Computed values

According to r²SCAN+D3(BJ), LiLa2AuO2Te2 (space group P-4m2) (+0.75% biaxial strain in the (001) plane) has a V/N of 21.5 Å^3/atom.
According to MACE-MPA-0+D3(BJ) (machine-learned potential), InScN2 (space group P4/nmm) has an E_form of -0.96 eV per atom.
At the DFT-r2SCAN level, In2Na4PSb (space group Amm2) (at the lattice parameters of Na4Ag2PSb) shows an average distance from each atom to its closest neighbor of 2.883 Å and an average nearest-neighbor distance at the 4-coordinate In site of 2.851 Å.
At the optB88-vdW level, IrCdRbBr4Cl2 (space group C2) (+2.4% (100) biaxial strain) shows a V/N of 33.2 Å^3/atom.
According to rev-vdW-DF2, SrGeF6 (space group Fm-3m) (-2.4% (111) biaxial strain) has an energy difference ΔE with respect to the unstrained lattice of 2.635 meV per atom and an average in-plane stress (tensile positive) of -0.797 GPa.
According to DFT-PBEsol, InZnMg2 (space group Cmmm) (at the lattice parameters of Mg2AuIn) has an electronic DOS in a window of about ±0.2 eV centered on the Fermi energy of 0.397 states/eV per atom, a ħω_p (directional average) of 9.174 eV and a directionally averaged resistivity–mean free path product of 8.069 10⁻¹⁶ Ω m².
According to PBEsol+D3, β-SiC (+1.5% biaxial strain parallel to (110), zero out-of-plane strain) has a calculated E_gap of 1.15 eV. In experiments on unstrained SiC (3C, F-43m), the band gap is 2.36 eV (300 K).
According to AM05, ZrGa2-type Al2Ti (-1% (100) biaxial strain) has an electronic DOS in a window of about ±0.2 eV centered on the Fermi energy of 0.451 states/eV per atom, an energy difference ΔE with respect to the unstrained lattice of 2.353 meV per atom and an average in-plane stress (tensile positive) of -2.422 GPa.
According to DFT-r2SCAN, Au2TiF6 (space group P-31m) (on the lattice of Ag2TiF6) (remark: without LO-TO splitting) has a top zone-centre optical mode of 609 cm-1.
At the HSE06+D3(BJ) level, ZrV2S5Te (space group P3m1) (at the lattice parameters of V2MoS5Te) shows an electronic DOS in a window of about ±0.2 eV centered on the Fermi energy of 0.183 states/eV per atom, a spin polarisation near the Fermi level of 4.78 % and a largest atomic spin magnetic moment of 1.117 μB.
According to SCAN, BeRbAs (space group P-6m2) has a calculated E_gap of 1.14 eV.
At the WC level, CdLa (space group Cmcm) shows an electronic DOS in a window of about ±0.2 eV centered on the Fermi energy of 1.122 states/eV per atom and a Fermi velocity averaged over the Fermi surface of 2.998 10⁵ m/s.
At the revTPSS level, W2B3 (space group Imm2) (remark: doubtful: it includes the strain energy of another functional's geometry) shows an E_form of -0.36 eV per atom.
At the DFT-PBEsol level, WTiSi2C4 (space group P3m1) shows an E_form of 0.05 eV per atom.
At the DFT-PBEsol level, Cd4MgS3Te2 (space group R3m) (remark: without LO-TO splitting) shows a top zone-centre optical mode of 294 cm-1.
According to DFT-HSE06, Ga2InP2Sb (space group Imm2) (uniaxial strain ε = -2.25% along [010]) has a lowest zone-centre optic mode frequency (negative when imaginary) of 52.68 cm-1.
At the PET-OMAD-S (machine-learned potential) level, AuKS (space group Cmcm) shows a lowest zone-centre optic mode frequency (negative when imaginary) of 37.94 cm-1.
At the rVV10 level, HfLi2I6 (space group R-3) shows a V/N of 33.9 Å^3/atom.
According to DFT-PBEsol, Ir2NiAu2 (space group R-3m) has an electronic DOS in a window of about ±0.2 eV centered on the Fermi energy of 1.025 states/eV per atom, an arithmetic mean of the Voigt and Reuss shear moduli of 94.82 GPa, a VRH Young's modulus of 252.3 GPa, an elastic constant C11 of 418.0 GPa, an elastic constant C12 of 188.9 GPa and an elastic constant C13 of 164.4 GPa.
According to DFT-PBEsol, ZnKAs (space group P63/mmc) has a V/N of 25.6 Å^3/atom. When it is measured, the volume is 26.43 Å³/atom (diffraction).
At the DFT-PBEsol level, In3NiCo2 (space group P4/mmm) shows a total magnetic moment per atom of 0.20 μB/atom.
At the DFT-r2SCAN level, NiRh2ScB (space group P4/mmm) (+3% (110) biaxial strain) shows a unit-cell edge length a of 4.118 Å, a length of lattice vector c of 3.973 Å, a density of 7.904 g cm⁻³, an average distance from each atom to its closest neighbor of 2.185 Å, a shortest center-to-vertex distance in the B coordination polyhedron of 1.986 Å and a maximum first-shell bond length around boron of 2.059 Å.
At the DFT-HSE06 level, Al3Ru4Ge (space group P4/mmm) (at the lattice parameters of Fe4Al3Ge) shows a calculated E_gap of 0.00 eV.
At the PET-OMat-S (machine-learned potential) level, AlIrRuTa (space group Pmmm) shows a lowest zone-centre optic mode frequency (negative when imaginary) of 86.25 cm-1.
At the vdW-DF3-opt2 level, Co2PtAl3 (space group P4/mmm) shows an electronic DOS in a window of about ±0.2 eV centered on the Fermi energy of 0.338 states/eV per atom.
At the DFT (LDA) level, Pb2Sn2S3Se (space group Pmmm) shows a Debye temperature derived from elastic moduli of 246.4 K.
At the DFT-PBEsol level, TaLu3O7 (space group C2221) shows an E_form of -3.42 eV per atom.
According to HSE06+D3(BJ), TiHf2Se3S3 (space group P1) (under 1.5 GPa) has a calculated E_gap of 0.54 eV.
According to DFT-PBEsol, PbIn2ICl5 (space group P1) has an average distance from Cl to the nearest atom of 2.537 Å.
According to DFT-PBEsol, ScKTe2 (space group R-3m) has a conduction-band effective mass of 0.59 m0.
According to DFT-PBEsol, cubic Sr2Si (space group Fm-3m) (+0.8% (001) biaxial strain) has an energy difference ΔE with respect to the unstrained lattice of 0.753 meV per atom and an average in-plane stress (tensile positive) of 0.600 GPa.
According to TASK, Hg3PbMg2Se3Te3 (space group Cm) has a harmonic average of the effective mass of holes over crystal directions of 0.286 m0.